Computed values

MgVAsO6 in Cm, +0.75% uniaxial strain along [001] by r²SCAN → total energy per atom referenced to zero strain 0.176 meV/atom, stress along the uniaxial loading direction (positive for tension) 0.787 GPa
MgPbO₂ in No. 99 by LDA → me* 0.58 m0
SnGeO₄ in No. 65, +1% biaxial strain in the (001) plane by PBEsol → total energy per atom referenced to zero strain 1.932 meV/atom, average in-plane stress (σxx + σyy)/2 (tensile > 0) 3.165 GPa
Fe₂Ni in No. 164, +2% biaxial strain in the (0001) plane, other dimensions held by PET-OMat-S (machine-learned potential) → total energy per atom referenced to zero strain 11.01 meV/atom, average in-plane stress (σxx + σyy)/2 (tensile > 0) 7.323 GPa
Ta3VO10 in Pm by MACE-MPA-0 (machine-learned potential) → volume 13.8 Å³ per atom
SnGeSi₂O₈ in No. 1, -0.8% uniaxial strain along [001] by PBE → distance from tin to the furthest atom in its first coordination sphere 1.963 angstrom, ⟨ε⊥⟩ 0.153 %
SbSc₃O₆ in No. 146 by PBEsol → hole effective mass mh* harmonically averaged over directions 3.237 m0
IrCo2NiAl4 in P4/mmm by LDA (remark: doubtful: it includes the strain energy of another functional's geometry) → ΔEf -0.72 eV atom⁻¹
Cs4GaNbBr12 in R-3m by PBE → theoretical minimum direct band gap 0.360 eV
Cu₄GeSiO₈ in No. 156 by SevenNet-l3i5 (machine-learned potential) → volume 11.0 Å³ per atom
Zr₃Si₃N₈ in No. 146, -0.8% uniaxial strain along [0001] by PBE → volume 12.0 Å³ per atom
Pb₂ZrSnO₆ in No. 38 by MACE-MPA-0+D3(BJ) (machine-learned potential) → lowest optical phonon frequency at Γ (imaginary shown as negative) -88.31 cm^-1
GeHf5N8 in Pm by PBE → lowest optical phonon frequency at Γ (imaginary shown as negative) 74.62 cm^-1, average high-frequency dielectric constant 6.579, n∞ (orientational average) 2.565
Mg₃ZnO₄ in No. 166 by optB88-vdW → bulk elastic modulus 151 GPa
Rb₂PtCl₄ in No. 123, on the lattice of Cs2PtCl4 by HSE06@PBE → theoretical minimum direct band gap 3.607 eV
ZrTa₂C₃ in No. 164, +0.8% uniaxial strain along [0001] by optB88-vdW → theoretical band-gap energy 0.00 eV
AuAg₂In in No. 156, -1.2% biaxial strain in the (11-20) plane by PET-OMat-S (machine-learned potential) → total energy per atom referenced to zero strain 0.680 meV/atom, average in-plane stress (σxx + σyy)/2 (tensile > 0) -0.314 GPa
MgZn₂O₃ in No. 156, +1.5% biaxial strain in the (0001) plane by PBE → theoretical minimum direct band gap 1.175 eV; vs lab value: MgZn2O3 (alloy, P63mc): band gap = 3.99 eV (film, optical transmission)
HfSi₅N₈ in No. 6, +1.2% biaxial strain in the (001) plane by GFN1-xTB (tight binding) (remark: doubtful) → me* 4.81 m0
La₂Al₃Sn in No. 25 by PBEsol → density of states within about 0.2 eV of the Fermi energy 0.431 states/eV per atom
WMoS₂Se₂ in No. 187, +1% uniaxial strain along [1-100], other dimensions held by PET-OMat-S+D3(BJ) (machine-learned potential) → total energy per atom referenced to zero strain 1.162 meV/atom, stress along the uniaxial loading direction (positive for tension) 1.977 GPa
GaAl₂N₃ in No. 186 by PBEsol → crystallographic density Dx 4.258 g/cc, average nearest-neighbor distance 1.905 angstrom, unit-cell parameter a 3.136 angstrom, c-axis length 15.18 angstrom
NaAgBrI in No. 160 by PBE → me* 0.25 m0
InGaO₃ in No. 194, -0.8% biaxial strain in the (0001) plane by PET-MAD-S 1.6 (machine-learned potential) → total energy per atom referenced to zero strain 1.522 meV/atom, average in-plane stress (σxx + σyy)/2 (tensile > 0) -2.699 GPa